W$_3$Ta (No. 65) by EAM (force field) -> mean atomic volume 16.3 A^3/atom
CaLiP (No. 189), +2% biaxial strain in the (0001) plane, other dimensions held by GGA-PBEsol -> minimum optical phonon frequency ω$_{min}$ at the Γ point (imaginary modes negative) 143.2 1/cm, direction-averaged optical dielectric constant 8.445, orientationally averaged refractive index in the long-wavelength limit 2.906
NbTaAg$_2$O$_6$ (No. 15) by GGA-PBE -> ΔH$_f$ -1.96 eV per atom
Al$_3$In$_2$NP$_4$ (No. 8), -1% biaxial strain in the (010) plane by HSE06@PBE -> calculated band gap 1.54 eV
Al$_2$Ga$_2$SiO$_8$ (No. 8) by r²SCAN -> m$_h$* (harmonic average over directions) 3.726 m_e
PtFe (No. 166), spins alternating (10-11) planes by GGA-PBEsol -> mean atomic volume 13.4 A^3/atom [measured: PtFe (P4/mmm): volume 13.70 Å³/atom (diffraction)]
fluorite-type PtAl2 (Fm-3m) by GGA-PBEsol -> D(E) averaged from about 0.2 eV below to about 0.2 eV above E$_F$ 0.397 states/eV per atom, average band velocity magnitude at E$_F$ 9.864 10⁵ m/s
MoVTiC$_2$ (No. 160) by PET-OMAD-S (machine-learned potential) -> ΔH$_f$ -0.55 eV per atom
ReCaH$_9$ (No. 194) by HSE06@PBE -> calculated lowest direct bandgap 4.457 eV
GaAlP2 (R3m) by PET-OMat-S (machine-learned potential) -> mean atomic volume 20.9 A^3/atom
fluorite ThO$_2$, +2% biaxial strain in the (001) plane, other dimensions held by GGA-PBEsol -> calculated band gap 4.33 eV [measured: unstrained ThO2 (Fm-3m): optical gap 6.0 eV (approximate value)]
CrN (No. 186), on the lattice of MoN by AM05 (remark: doubtful) -> D(E) averaged from about 0.4 eV below to about 0.4 eV above E$_F$ 0.771 states/eV per atom
Ni$_2$CrHfB$_2$ (No. 189) by GGA-PBE -> maximum spin magnetic moment on a single atom 1.190 μ_B
TaSn3Se8, sheet, +3% biaxial strain in its plane by GGA-PBEsol (remark: doubtful) -> D(E) averaged from about 0.2 eV below to about 0.2 eV above E$_F$ 0.264 states/eV per atom
In3GaP4 (P-43m) by AM05 -> isotropic Poisson ratio (VRH) 0.274, empirically estimated Vickers hardness 5.429 GPa, longitudinal sound speed in the polycrystalline material 5.026 km/s, v$_t$ (polycrystal) 2.805 km/s, Debye temperature Θ$_D$ from the average sound velocity 320.4 K
BN (F-43m), -1.6% biaxial strain in the (001) plane by MACE-MPA-0+D3(BJ) (machine-learned potential) -> mean atomic volume 5.8 A^3/atom [measured: unstrained BN (F-43m): volume 5.91 Å³/atom (diffraction)]
Ga$_3$In$_5$Te$_8$ (No. 5), -0.8% biaxial strain in the (100) plane by GGA-PBEsol -> d$_{max}$ from In to its first coordination shell 3.228 Å, perpendicular strain ε$_⊥$ along the (100) normal 0.384 %
AuPd (No. 44) by SCAN (remark: doubtful: it includes the strain energy of another functional's geometry) -> ΔH$_f$ -0.09 eV per atom
CdZn3S3Se (R3m), +3% biaxial strain in the (0001) plane by Stillinger-Weber (force field) -> strain-induced change in total energy 16.16 meV/atom, mean biaxial stress (tension positive) 3.817 GPa
Ag$_3$Sb (No. 187) by PET-MAD-S 1.6 (machine-learned potential) -> mean atomic volume 20.1 A^3/atom [measured: Ag3Sb (Pmm2): volume 18.93 Å³/atom (diffraction)]
Sc2TeSe (P3m1), +1.6% biaxial strain in the (0001) plane, other dimensions held by PBE+D3(BJ) (remark: doubtful: the average over energy may be far from the value at the Fermi level itself, and can even change the other way) -> D(E) averaged from about 0.4 eV below to about 0.4 eV above E$_F$ 0.603 states/eV per atom
In₂GaAlP₄ (R3m), uniaxial [112̄0] strain of -2.4% by GGA-PBE -> electron band mass 0.10 m_e
Zr5C2N3 (R-3m) by MACE-MPA-0 (machine-learned potential) -> G$_{Hill}$ 167.7 GPa, VRH-averaged elastic modulus E 413.6 GPa, elastic stiffness coefficient c$_{11}$ 478.7 GPa, elastic stiffness coefficient c$_{12}$ 148.2 GPa, elastic stiffness coefficient c$_{13}$ 153.6 GPa, elastic stiffness coefficient c$_{33}$ 454.7 GPa
SnGeSi2O8 (Cmm2), -3% uniaxial strain along [100], other dimensions held by GGA-PBE -> calculated band gap 2.45 eV